AlOs2Ta (Fm-3m)
functional: DFT (PBE)
electronic DOS in a window of about ±0.2 eV centered on the Fermi energy: 0.050 states/eV per atom

Hf3S4Se4Zr (P3m1)
functional: PBE+D3(BJ)
effective mass of electrons: 0.50 m_e

α-quartz SiO2 (P3221), (0001) surface, 5.5 Å film
functional: PBE+D3
E_vac − E_VBM: 8.23 eV
observed: SiO2 (amorphous): ionisation energy 9.4 eV

Janus PtSSe (P3m1), free-standing 2D crystal, 2L
functional: PBE+D3(BJ)
remark: doubtful
CBM depth below vacuum: 5.36 eV

Br2Cl2Cs3Rb (I4/mmm)
functional: DFT (PBE)
effective mass of electrons: 0.41 m_e

rhombohedral Bi2Se3 (R-3m), sheet, 1 layer
functional: PBE0@PBE
CBM depth below vacuum: 4.60 eV

N2SiZn (P3m1)
functional: r²SCAN+D3(BJ)
computed lowest direct band-gap energy E_dir: 1.253 eV

AlGaPSb (Pm)
functional: PET-OMat-S (machine-learned potential)
Debye temperature derived from elastic moduli: 316.9 K

ordered GaAs0.25Sb0.75 (P3m1), neutral antisite As on the Sb sublattice (site 1 of 3), 32-atom cell, μi = μi(pure element)
functional: DFT (PBE)
E_f: -0.27 eV

OSSc2Se (P63mc), (11-20) slab, 7.1-Å-thick slab
functional: DFT (PBEsol)
surface energy: 0.67 J/m^2

AlB3N4, free-standing 2D crystal
functional: PBE+D3
CBM depth below vacuum: 1.34 eV

Cl3K2Na (P-3m1), Se substituting for Cl (next to 6 K), 1 of 12 replaced
functional: DFT (PBEsol)
substitution energy E_sub: 3.54 eV

AgCuS (Cmcm)
functional: PBE+D3(BJ)
remark: doubtful: it includes the strain energy of another functional's geometry
ΔHf: -0.05 eV/atom

ordered ZnS0.5Se0.5 (R3m), (11-20) slab, 3.9-Å-thick slab
functional: DFT (PBEsol)
mean nearest-neighbour (NN) spacing: 2.277 Å
vertical distance between the film's topmost and bottommost nuclei: 2.492 Å
minimum nearest-neighbour distance: 2.240 Å

TaWN2 (P3m1), Mo substituting for W, 25% Mo
functional: rSCAN
electronic DOS in a window of about ±0.4 eV centered on the Fermi energy: 0.579 states/eV per atom

half-Heusler CuMgSn
functional: DFT-LDA
electronic DOS in a window of about ±0.2 eV centered on the Fermi energy: 0.337 states/eV per atom
mean Fermi speed: 10.12 10⁵ m/s

CdAu3P6 (C2)
functional: PBE+D3
computed energy gap: 0.00 eV

Tl3AsSe3 (R3m), (11-20) surface, 9.8 Å film
functional: HSE06@PBE
computed lowest direct band-gap energy E_dir: 1.600 eV
observed: bulk Tl3AsSe3 (R3m): band gap 1.3 eV

ordered Mg0.75Cd0.25F2 (Pmmm), neutral Mg-site vacancy (site 3 of 3), supercell size: 36 atoms
functional: DFT (PBEsol)
mean outward displacement of first-shell atoms from the defect site: 0.181 Å
largest displacement of a host atom: 0.291 Å

Ca2F6Sr (Immm)
functional: PET-MAD-S 1.6+D3(BJ) (machine-learned potential)
ΔHf: -4.30 eV/atom

MnO3Sn (R32)
functional: rigid-ion Morse (force field)
remark: not the ground state
modulus of rigidity (Hill average): 71.02 GPa
Young's modulus (Voigt–Reuss–Hill average): 183.2 GPa
C11: 234.0 GPa
C12: 100.3 GPa
C13: 95.92 GPa
C33: 256.3 GPa

GaSb3Se2Te4, neutral Te-site vacancy (site 2 of 4) in a sheet, 20-atom cell, μi = μi(pure element)
functional: DFT (PBE)
E_f: 0.93 eV

cubic antiperovskite Ca3NP
functional: DFT (PBEsol)
average volume per atom: 20.4 Å³ per atom
observed: volume 21.16 Å³/atom (diffraction)

AuCdSn8 (C222), (010) surface, 17.7 Å film
functional: MACE-MPA-0 (machine-learned potential)
surface energy: 0.37 J/m^2

GaAl4P5 (Imm2), (100) surface, 7.7 Å film
functional: revPBE+D3(BJ)
CBM depth below vacuum: 4.21 eV

hexagonal MnSb, (11-20) slab, 4.1-Å-thick slab
functional: DFT (PBE)
net magnetization: 1.52 Bohr magnetons per atom

GeP (C2/m), free-standing 2D crystal, 2L
functional: PBE+D3(BJ)
E_vac − E_VBM: 4.91 eV

MoReS4 (Cm), free-standing 2D crystal, 2L
functional: PBE+D3(BJ)
electronic DOS in a window of about ±0.2 eV centered on the Fermi energy: 0.469 states/eV per atom

tetragonal gamma-AlLiO2
functional: DFT (r2SCAN)
hole conductivity effective mass (directional harmonic mean): 2.583 m_e

WMoS3Te (P3m1), Nb substituting for W, under -1.5% of biaxial strain in the (0001) plane (on the ordered crystal's own axes), 1 in 4
functional: PBE+D3(BJ)
remark: doubtful: the moment doesn't fit the electron count, so bands are partly filled on this k-mesh
total spin moment per cell: 0.861 μB
largest on-site spin moment: 0.158 μB

CsSi (Cmcm), (001) slab, 5.8-Å-thick slab
functional: DFT (PBEsol)
work function: 2.57 eV

K2CaC2O6 (R-3m)
functional: DFT (r2SCAN)
a: 5.401 Å
unit-cell parameter c: 17.94 Å
observed: a = 5.38, c = 18.12 Å (diffraction)